DFT results

zinc-blende HfC in F-43m was studied in GGA-PBEsol, where its arithmetic mean of the Voigt and Reuss shear moduli equals 21.52 GPa, its modulus of elasticity (Hill average) equals 61.89 GPa and its energy relative to the rock-salt phase equals 740.7 meV atom⁻¹. Measurements on HfC (B1 NaCl, Fm-3m) find a shear modulus of 193 GPa. Measurements on HfC (Fm-3m) find a Young's modulus of 460 GPa. tetragonal CeHfN2 in P4/mmm, no. 123 was studied in PET-OMat-S (machine-learned potential), where its arithmetic mean of the Voigt and Reuss shear moduli equals 102.0 GPa, its modulus of elasticity (Hill average) equals 260.6 GPa, its elastic stiffness c11 equals 298.6 GPa, its elastic stiffness c12 equals 171.2 GPa, its elastic stiffness c13 equals 108.2 GPa and its elastic stiffness c33 equals 388.0 GPa. InAlO3 in R-3c was studied in SevenNet-l3i5 (machine-learned potential), where its arithmetic mean of the Voigt and Reuss shear moduli equals 61.56 GPa, its modulus of elasticity (Hill average) equals 164.9 GPa, its elastic stiffness c11 equals 290.8 GPa, its elastic stiffness c12 equals 223.3 GPa, its elastic stiffness c13 equals 69.59 GPa and its elastic stiffness c33 equals 270.8 GPa. Within MACE-MPA-0 (machine-learned potential), CuAu-ordered GaP0.5As0.5 is found to have an arithmetic mean of the Voigt and Reuss shear moduli of 41.65 GPa, a modulus of elasticity (Hill average) of 105.7 GPa, an elastic stiffness c11 of 136.7 GPa, an elastic stiffness c12 of 35.38 GPa, an elastic stiffness c13 of 55.82 GPa and an elastic stiffness c33 of 117.7 GPa. GaP in F-43m (on the lattice of GaAs) was studied in GGA-PBE, where its arithmetic mean of the Voigt and Reuss shear moduli equals 42.54 GPa, its modulus of elasticity (Hill average) equals 93.75 GPa, its elastic stiffness c11 equals 84.52 GPa, its elastic stiffness c12 equals 16.62 GPa and its elastic stiffness c44 equals 49.47 GPa. As measured, unstrained GaP (F-43m) has a shear modulus of 56.5 GPa, a Young's modulus of 140 GPa, a C11 of 140.5 GPa (298 K) and a C44 of 70 GPa. As measured, unstrained GaP (zinc blende, F-43m) has a C12 of 62.03 GPa (300 K). Within SevenNet-0 (machine-learned potential), tetragonal Mg6InSn in P4/mmm, no. 123 is found to have an arithmetic mean of the Voigt and Reuss shear moduli of 7.00 GPa, a modulus of elasticity (Hill average) of 19.79 GPa, an elastic stiffness c11 of 51.81 GPa, an elastic stiffness c12 of 31.62 GPa, an elastic stiffness c13 of 31.44 GPa and an elastic stiffness c33 of 52.12 GPa. Within SevenNet-l3i5 (machine-learned potential), Fe2Co7Ni in P3m1 is found to have an arithmetic mean of the Voigt and Reuss shear moduli of 125.0 GPa, a modulus of elasticity (Hill average) of 335.4 GPa, an elastic stiffness c11 of 498.2 GPa, an elastic stiffness c12 of 257.3 GPa, an elastic stiffness c13 of 248.2 GPa and an elastic stiffness c33 of 703.2 GPa. TaVC2 in P4/mmm was studied in PET-OMat-S (machine-learned potential), where its arithmetic mean of the Voigt and Reuss shear moduli equals 190.3 GPa, its modulus of elasticity (Hill average) equals 471.1 GPa, its elastic stiffness c11 equals 551.2 GPa, its elastic stiffness c12 equals 208.9 GPa, its elastic stiffness c13 equals 136.1 GPa and its elastic stiffness c33 equals 630.5 GPa. Within MACE-MPA-0 (machine-learned potential), trigonal NbTa2C3 in P-3m1, no. 164 is found to have an arithmetic mean of the Voigt and Reuss shear moduli of 203.4 GPa, a modulus of elasticity (Hill average) of 515.1 GPa, an elastic stiffness c11 of 627.0 GPa, an elastic stiffness c12 of 220.3 GPa, an elastic stiffness c13 of 254.4 GPa and an elastic stiffness c33 of 592.0 GPa. Within Stillinger-Weber (force field), tetragonal Cd2HgTe3 in I-4m2, no. 119 is found to have an arithmetic mean of the Voigt and Reuss shear moduli of 17.98 GPa, a modulus of elasticity (Hill average) of 47.28 GPa, an elastic stiffness c11 of 68.70 GPa, an elastic stiffness c12 of 25.61 GPa, an elastic stiffness c13 of 33.27 GPa and an elastic stiffness c33 of 60.92 GPa. Within GFN1-xTB (tight binding), fcc Ag is found to have an arithmetic mean of the Voigt and Reuss shear moduli of 21.96 GPa, a modulus of elasticity (Hill average) of 61.85 GPa, an elastic stiffness c11 of 130.5 GPa, an elastic stiffness c12 of 103.2 GPa and an elastic stiffness c44 of 30.19 GPa. When it is measured, the shear modulus is 30.3 GPa (fcc), the Young's modulus is 82.7 GPa (293 K, isotropic aggregate), the C11 is 120 GPa (fcc, single crystal, 298 K), the C12 is 93.4 GPa (fcc, 298 K) and the C44 is 46.1 GPa (fcc, 298 K). monoclinic YAl2InN4 in P2/m, no. 10 was studied in r²SCAN, where its arithmetic mean of the Voigt and Reuss shear moduli equals 126.5 GPa, its modulus of elasticity (Hill average) equals 316.3 GPa, its Poisson's ratio (Hill) equals 0.250, its v_L (polycrystal) equals 7.969 km/s and its transverse elastic wave velocity in the polycrystal equals 4.601 km/s. Within GGA-PBEsol, PbS in Fm-3m (on the lattice of PbSe) is found to have an arithmetic mean of the Voigt and Reuss shear moduli of 27.16 GPa, a modulus of elasticity (Hill average) of 65.79 GPa, an elastic stiffness c11 of 91.05 GPa, an elastic stiffness c12 of 11.45 GPa, an elastic stiffness c44 of 20.93 GPa and a Poisson's ratio (Hill) of 0.211. Experiment gives unstrained PbS (Fm-3m) a shear modulus of 31.9 GPa (295 K, Voigt-Reuss-Hill average of measured elastic constants), a Young's modulus of 70.2 GPa (300 K, from measured sound speeds, ultrasonic pulse-echo), a C44 of 24.8 GPa (300 K) and a Poisson's ratio of 0.27 (polycrystal). Experiment gives unstrained PbS (galena, Fm-3m) a C12 of 29.8 GPa (single crystal, 298 K). Experiment gives unstrained PbS (rock salt, Fm-3m) a C11 of 126.1 GPa (300 K). Within MACE-MPA-0 (machine-learned potential), Sc4In3YN8 in Pm is found to have an arithmetic mean of the Voigt and Reuss shear moduli of 106.6 GPa, a modulus of elasticity (Hill average) of 265.0 GPa, a Poisson's ratio (Hill) of 0.243, a v_L (polycrystal) of 7.222 km/s, a transverse elastic wave velocity in the polycrystal of 4.210 km/s and an elastic Debye temperature θ_D of 598.9 K. ilmenite-type MgTiO3 was studied in MACE-MPA-0 (machine-learned potential), where its arithmetic mean of the Voigt and Reuss shear moduli equals 85.57 GPa, its modulus of elasticity (Hill average) equals 218.0 GPa, its elastic stiffness c11 equals 318.5 GPa, its elastic stiffness c12 equals 130.2 GPa, its elastic stiffness c13 equals 79.05 GPa and its elastic stiffness c33 equals 254.2 GPa. InP in P63/mmc was studied in GFN1-xTB (tight binding), where its arithmetic mean of the Voigt and Reuss shear moduli equals 41.90 GPa, its modulus of elasticity (Hill average) equals 109.1 GPa and its E − E_ZB equals 108.4 meV atom⁻¹. Measurements on InP (zincblende, F-43m) find a shear modulus of 36.5 GPa (isotropic polycrystal average) and a Young's modulus of 93.8 GPa (isotropic polycrystal average).